Calculated properties

ScGaNb2O8 in P-1, +4.5% biaxial strain in the (010) plane, other dimensions held
functional: r²SCAN
remark: doubtful
effective mass of electrons: 1.97 m₀

MgNa2SnS4 in I-4, on the lattice of MgNa2SnSe4
functional: DSH
computed Eg (direct): 4.264 eV

Sr2V3O8 in C2/m
functional: SCAN+rVV10
maximum site-projected spin moment: 1.037 μB

FeNiAl2 in P4/mmm
functional: HSE12s
remark: doubtful: differences from other cells or methods may come from unequal k-meshes, smearings or other settings; without LO-TO splitting
highest-frequency Γ mode without LO–TO splitting: 406 cm^-1

Ga2TeSe in P3m1
functional: sX-LDA
computed band gap: 0.90 eV
observed: GaTe0.5Se0.5 (alloy, monoclinic, C2/m): band gap 1.8 eV (nanostructure, photoluminescence)

Hf3Ru4Zn in R-3m, +3% biaxial strain in the (0001) plane, other dimensions held
functional: GGA-PBEsol
computed band gap: 0.00 eV

C6H4BrNO in P2_1
functional: HLE16
remark: doubtful
hole effective mass (harmonic mean over directions): 5.276 m₀

Ag8Fe in I4/mmm
functional: SevenNet-l3i5 (machine-learned potential)
remark: not the ground state
isotropic shear modulus μ (Hill approximation): 26.73 GPa
E_Hill: 73.89 GPa
single-crystal elastic constant C11: 150.4 GPa
single-crystal elastic constant C12: 70.73 GPa
single-crystal elastic constant C13: 93.14 GPa
single-crystal elastic constant C33: 125.5 GPa

Ti6GeSb in Pm-3
functional: r²SCAN
density of states N(E) averaged over approximately EF ± 0.2 eV: 1.480 states/eV per atom

YScTl2Se4 in P1
functional: GGA-PBEsol
ΔHf: -1.30 eV per atom

Sc6ZnSe2 in P-62m
functional: PET-OMat-S (machine-learned potential)
volume: 20.5 Å³ per atom

SnGa4O7 in Pc
functional: MACE-MPA-0+D3(BJ) (machine-learned potential)
minimum optical phonon frequency ω_min at the Γ point (imaginary modes negative): 48.25 cm^-1

Pd7Al in Fm-3m
functional: PET-MAD-S 1.6 (machine-learned potential)
isotropic shear modulus μ (Hill approximation): 47.96 GPa
E_Hill: 131.6 GPa
single-crystal elastic constant C11: 204.5 GPa
single-crystal elastic constant C12: 153.5 GPa
single-crystal elastic constant C44: 73.16 GPa
Poisson's ratio νH in the Hill approximation: 0.371

RbGaBiH in P3m1
functional: r²SCAN
lattice parameter a: 4.513 Å
c-axis lattice parameter: 6.312 Å
theoretical density: 5.447 g cm⁻³
average nearest-neighbor distance: 2.200 Å

C2H5Cl in P2_1/c, at 2 GPa
functional: r²SCAN+D3(BJ)
minimum optical phonon frequency ω_min at the Γ point (imaginary modes negative): 44.49 cm^-1

UCoGa in P-62m, +1.6% biaxial strain in the (0001) plane
functional: r²SCAN
remark: doubtful
volume: 16.9 Å³ per atom